Computed values

## orthorhombic WMo₃VC₅ (Amm2), +2% uniaxial strain along [001], other dimensions held
DFT-PBEsol results
mean density of states in a window of roughly ±0.2 eV centred on EF: 0.388 states/eV per atom
elastic strain energy: 6.575 meV per atom
σ_uniaxial (tensile > 0): 11.65 GPa

## trigonal BaZrPd₂Sb₂ (P-3m1), -1.5% biaxial strain in the (0001) plane
PBEsol+DMFT results
largest local d moment surviving at long times in the paramagnet: 0.012 μB
maximum short-time (τ = 0) d-shell moment: 0.693 μB
ratio of the quasiparticle effective mass to the band mass: 1.007

## NbMn2Ga (Fm-3m)
MACE-MPA-0 (machine-learned potential) results
isotropic shear modulus μ (Hill approximation): 89.82 GPa
Young's modulus (Voigt–Reuss–Hill average): 229.6 GPa
c11: 248.3 GPa
c12: 134.8 GPa
c44: 122.1 GPa
polycrystalline Poisson's ratio ν (Hill average): 0.278

## hcp Ru (P63/mmc), -1.5% uniaxial strain along [11-20]
DFT-PBEsol results
volume per atom: 13 Å³ per atom
experimental value: unstrained Ru (P63/mmc): volume = 13.55 Å³/atom (diffraction)

## C17H15NO4 (P1), at 6 GPa
r²SCAN+D4 results
remark: doubtful: the cell isn't fully relaxed
volume per atom: 8 Å³ per atom
experimental value: C17H15NO4 (P1) at ambient pressure: volume = 10.02 Å³/atom (293 K, diffraction)

## rhombohedral Ca₂CoPt₃ (R-3m)
DFT-PBEsol results
remark: not the ground state
volume per atom: 17 Å³ per atom

## B13O2 (R-3m)
DFT-PBEsol results
remark: doubtful: the average over energy may be far from the value at the Fermi level itself, and can even change the other way
mean density of states in a window of roughly ±0.4 eV centred on EF: 0.177 states/eV per atom

## ScCo2TaO6 (R3)
HSE12s results
remark: doubtful: the cells may be in different spin or electronic states, so their differences needn't come from the stated change
net magnetic moment μ: 0.2 μB/atom

## trigonal Ca₃Al₃Sn₂SbO₁₄ (P321)
optB88-vdW results
remark: doubtful: it includes the strain energy of another functional's geometry
E_f: -2.6 eV/atom

## tetragonal Ti₈NiCd₃ (P4/mmm)
DFT-PBEsol results
mean density of states in a window of roughly ±0.4 eV centred on EF: 0.839 states/eV per atom
isotropic shear modulus μ (Hill approximation): 47.82 GPa
Young's modulus (Voigt–Reuss–Hill average): 125.3 GPa
c11: 205.7 GPa
c12: 34.37 GPa
c13: 91.21 GPa

## tetragonal SrMgZnSi₂ (P4₂/mmc)
DFT-PBEsol results
mean density of states in a window of roughly ±0.2 eV centred on EF: 0.318 states/eV per atom
isotropic shear modulus μ (Hill approximation): 39.41 GPa
Young's modulus (Voigt–Reuss–Hill average): 97.32 GPa
c11: 115.7 GPa
c12: 25.74 GPa
c13: 39.38 GPa

## rhombohedral CuIn₂Bi (R3m), +1.2% biaxial strain in the (0001) plane
DFT-r2SCAN results
mean density of states in a window of roughly ±0.2 eV centred on EF: 0.405 states/eV per atom
mean Fermi velocity ⟨vF⟩: 9.521 10⁵ m/s
mean biaxial stress (tension positive): 0.922 GPa

## monoclinic SO₃ (P2₁/c), -2% uniaxial strain along [001]
rev-vdW-DF2 results
average electron effective mass: 0.82 m_0

## orthorhombic LaIrIn₂ (Cmcm)
DFT-HSE06 results
mean density of states in a window of roughly ±0.2 eV centred on EF: 0.507 states/eV per atom

## trigonal Mg₂PbCl₆ (P-31m)
DFT-PBEsol results
calculated smallest direct gap: 4.169 eV

## orthorhombic LaFeO₃ (Imma)
DFT (LDA) results
calculated band gap: 0.0 eV

## hexagonal KTaO₂ (P6₃/mmc)
r²SCAN0 results
volume per atom: 12 Å³ per atom

## tetragonal CH₄N₂Se (P-42₁m)
DFT (LDA) results
hole effective mass (harmonic mean over directions): 1.846 m_0

## hexagonal Ni₃In (P6₃/mmc), +1.5% biaxial strain in the (0001) plane
DFT-r2SCAN results
net magnetic moment μ: 0.2 μB/atom

## monoclinic Ta₂O₅ (C2/m), +4.5% shear strain between [001] and [010]
HSE06+BSE results
binding energy of the lowest Q = 0 exciton: 0.759 eV
photon energy of the first optically allowed exciton resonance: 4.063 eV
strong-absorption onset (α = 10 μm⁻¹): 3.924 eV
optical reflectance for 589 nm light: 12.18 %
589 nm refractive index: 2.072
experimental value: unstrained Ta2O5 (phase not stated): refractive index = 2.28 (at 400 nm)

## orthorhombic Ca₂GeO₄ (Ama2), on the lattice of Sr2GeO4
DFT-r2SCAN results
remark: doubtful: the result may have an error that comes from the set-up or the analysis
avg. 1NN shell distance (Ca site): 2.517 Å

## tetragonal K₂CuAuI₆ (I4/mmm)
rSCAN results
remark: doubtful: it includes the strain energy of another functional's geometry
E_f: -0.9 eV/atom

## rhombohedral InGaAl₃Sb₅ (R3m), +3% biaxial strain in the (0001) plane
DFT-r2SCAN results
volume per atom: 32 Å³ per atom

## hexagonal WMo₂Se₆ (P-6m2), -3% biaxial strain in the (0001) plane
DFT-r2SCAN results
average electron effective mass: 0.47 m_0

## tetragonal LaCoNb₂O₇Br (P4/mmm), +0.75% biaxial strain in the (001) plane
DFT-r2SCAN results
out-of-plane strain normal to (001): -0.595 %

## rhombohedral ordered In₀.₂₅Ga₀.₇₅N (R3m)
B3LYP results
calculated band gap: 2.1 eV
experimental value: In0.25Ga0.75N (alloy, wurtzite, P63mc): band gap = 2.71 eV (film, spectroscopic ellipsometry)

## monoclinic C₄Se₆ (P2₁/c)
MGGAC results
calculated smallest direct gap: 1.550 eV

## trigonal Te (P3121)
DFT (LDA) results
min. optical phonon freq. at Γ (imag. as negative): 81.36 1/cm

## hexagonal BaAuSn (P6₃/mmc)
DFT-PBEsol results
remark: without LO-TO splitting
top zone-centre optical mode: 155 1/cm

## rhombohedral RuAl₂Mo₂C₅ (R3m)
SCAN+rVV10 results
mean density of states in a window of roughly ±0.2 eV centred on EF: 0.627 states/eV per atom

## triclinic Mg₂ZnCdO₄ (P1), Cm order
DFT-HSE06 results
calculated band gap: 3.1 eV

## triclinic ScAu₃O₆ (P-1)
DFT (LDA) results
hole effective mass (harmonic mean over directions): 3.420 m_0